Computed values

Calculations on Ca2N2Zn (space group I4/mmm, #139) with r2SCAN meta-GGA yield a V/N of 15.9 Å³ per atom. Measurements on it find a volume of 16.26 Å³/atom (diffraction).
Calculations on HfPt2S3Se2Te (space group Cm, #8) with PBE+D3(BJ) yield a ΔE_mix vs. Cm HfPt2Se5Te and Cm HfPt2S5Te of -6.848 meV per atom.
With GGA-PBE, we obtain for a Th2S3-type O3Ti2(100) slab (7.9 Å film) a surface formation energy of 0.70 J m-2.
Calculations on a BaO6Ta2(100) slab (space group Pbam, #55) (12.2 Å film) with GGA-PBE yield an ionization potential (IP) of 5.85 eV.
Calculations on a NbO4W(100) slab (space group P-421m, #113) (7.4 Å film) with r2SCAN meta-GGA yield a mean density of states in a window of roughly ±0.2 eV centred on EF of 0.128 states/eV per atom.
With GGA-PBEsol, we obtain for a substitutional nitrogen impurity at the oxygen site in Ba2O6PbTi (space group Fm-3m, #225) (4.17% N) a total magnetization of the cell of 1 μ_B and a largest on-site spin moment of 0.472 μ_B.
With PET-OMat-S (machine-learned potential), we obtain for the (100) surface of YScAlN3 (space group C2/m) (9.6 Å film) a surface formation energy of 1.82 J m-2.
With PBE+D4, we obtain for the (100) surface of In3P2As (space group I-4m2) (4.2 Å film) an E_vac − E_CBM of 3.60 eV.
Calculations on BInP2 (space group P3m1, #156) with DFT-LDA yield a mean density of states in a window of roughly ±0.2 eV centred on EF of 0.107 states/eV per atom.
Calculations on a neutral Te vacancy (site 2 of 3) in Ga8Te3Se3S2 (space group Pm) (32-atom cell, from the pure elements) with PBE+D3(BJ) yield an energy of formation of 2.24 eV.
Calculations on BaO6SbTa (space group P312, #149) with GGA-PBE yield an effective mass of electrons of 0.57 m_0.
Calculations on Fe2H2TiZr (space group Amm2, #38) with GGA-PBE yield a V/N of 10.5 Å³ per atom.
Calculations on Na4Zn2SnGeO8 (space group P-1) with PBE0@PBE yield a theoretical band gap of 4.09 eV.
Calculations on an O4RuTi(110) slab (space group I41md, #109) (9.3 Å film) with r2SCAN meta-GGA yield an E_vac − EF of 6.55 eV.
With GGA-PBE, we obtain for a bismuth substitutional in S (space group P3121, #152) (1 in 27) an average bond length at the dopant site (2 nearest neighbors) of 2.568 angstrom and a volume change per atom of 3.338 %.
Calculations on a CGeSi2(11-20) slab (space group P3m1, #156) (3.5 Å film) with PET-OMat-S (machine-learned potential) yield a surface formation energy of 0.65 J m-2.
With PET-OMat-S (machine-learned potential), we obtain for a GeHf2Si3(100) slab (space group C2, #5) (6.6 Å film) a surface formation energy of 1.61 J m-2.
Calculations on alpha-quartz O2Si (space group P3221, #154) with MACE-MPA-0 (machine-learned potential) yield a V/N of 13.4 Å³ per atom. In the lab, it shows a volume of 12.56 Å³/atom (diffraction).
Calculations on a substitutional phosphorus impurity at the germanium site (site 2 of 5) in Ge9Si (space group I-4m2, #119) (1 in 27) with optB88-vdW yield a theoretical gap between the highest occupied and lowest unoccupied levels of 0.000 eV.
Calculations on CHfN2Zr2 (space group Imm2, #44) with GGA-PBEsol yield a mean density of states in a window of roughly ±0.2 eV centred on EF of 0.278 states/eV per atom.
With r2SCAN meta-GGA, we obtain for the (001) surface of C49 HfSi2 (space group Cmcm) (5.5 Å film) a theoretical band gap of 0.00 eV. Measurements on bulk HfSi2 (Cmcm) find a band gap of 0 eV (metallic, no gap).
With PW91, we obtain for a substitutional germanium impurity at the silicon site in FeSi-type RuSi (1 in 16) (remark: doubtful: it includes the strain energy of another functional's geometry) a substitutional energy of 0.81 eV.
Calculations on a two-dimensional (2D) nanosheet of S3Sb2 (space group R-3m, #166) (1 layer) with HSE06@PBE yield a theoretical minimum direct band gap of 1.405 eV. When bulk S3Sb2 (Pnma) is measured, the smallest direct gap is 1.72 eV (single crystal, direct, optical absorption).
Calculations on a CoGePtSi(010) slab (space group Pmc21, #26) (18.1 Å film) with r2SCAN meta-GGA yield a mean density of states in a window of roughly ±0.2 eV centred on EF of 0.290 states/eV per atom.
With vdW-DF-cx, we obtain for a MgO4Zn3(010) slab (space group Cm, #8) (8.1 Å film) an ionization potential (IP) of 5.89 eV.
Calculations on a neutral vacant carbon site (next to 4 Ti and 2 Zr) in C2TiZr (space group P4/mmm, #123) (32-atom cell) with r2SCAN meta-GGA yield a mean density of states in a window of roughly ±0.4 eV centred on EF of 0.230 states/eV per atom.
With GGA-PBEsol, we obtain for a CdF4Sr(11-20) slab (space group R-3m, #166) (4.0 Å film) a theoretical minimum direct band gap of 4.526 eV.
With r2SCAN meta-GGA, we obtain for a substitutional selenium impurity at the phosphorus site in AsNbPTa (space group Pc, #7) (25% Se) a theoretical gap between the highest occupied and lowest unoccupied levels of 0.000 eV.
Calculations on a NiW2(001) slab (space group I4/mmm, #139) (8.3 Å film) with GGA-PBEsol yield a surface formation energy of 3.55 J m-2.
With DFT-LDA, we obtain for Na2NbO6Ta (space group P4/m, #83) (remark: doubtful: the cell and its end members may not have kept one structure) a ΔE_mix vs. P4/mbm NaNbO3 and P4/mbm NaTaO3 of 0.401 meV per atom.
Calculations on Ge7Si9 (space group P3m1, #156) with r2SCAN meta-GGA yield an a-axis length of 3.898 angstrom and a c of 25.78 angstrom.
Calculations on CoMoSi (space group F-43m, #216) with GGA-PBE yield a mean density of states in a window of roughly ±0.2 eV centred on EF of 1.261 states/eV per atom, a Fermi velocity averaged over the Fermi surface of 1.820 10⁵ m/s, a DOS spin polarization near EF of 53.21 %, a largest on-site spin moment of 0.347 μ_B, a Hill shear modulus of 82.03 GPa and a Young's modulus E in the Hill approximation of 217.2 GPa.